Simulation summary

Crystal	Space group	Case	observed	Functional	Remark	Result
BaSr2ZnSi2O8	P-3m1	-2.25% (11-20) biaxial strain, out-of-plane dimension fixed	-	DD-r2SCANH	-	calculated band gap 8.40 eV
SrIn2P2	R-3m	-	-	r2SCAN meta-GGA	-	incompressibility 57 GPa
Ca2AuZn3	R-3m	-	-	DFT-LDA	-	calculated band gap 0.00 eV
Sr2AlBiO6	I4/m	-	-	PET-MAD-S 1.6 (machine-learned potential)	without LO-TO splitting	highest-frequency Γ mode without LO–TO splitting 740 cm^-1
VRh	Cmmm	uniaxial strain ∥ [001]: +1.6%, transverse dimensions constant	-	HSE06 hybrid DFT	-	density of states within about 0.2 eV of the Fermi energy 0.215 states/eV per atom; Fermi velocity averaged over the Fermi surface 4.380 10⁵ m/s; strain energy 4.374 meV atom⁻¹; axial stress under uniaxial loading (tensile positive) 6.569 GPa
Ni3S2	R32	-	band gap 0 eV (a metal, no gap)	HSE06 hybrid DFT	-	calculated band gap 0.00 eV
MgLa2SiO6	I4/m	-	-	r2SCAN meta-GGA	-	direction-averaged hole mass mh (harmonic mean) 1.530 m_e
WRuCoNi	Pmmm	-	-	OFR2	-	density of states within about 0.2 eV of the Fermi energy 0.584 states/eV per atom; Fermi velocity averaged over the Fermi surface 3.322 10⁵ m/s; spin polarization near EF -11.50 %; maximum site-projected spin moment 0.768 Bohr magnetons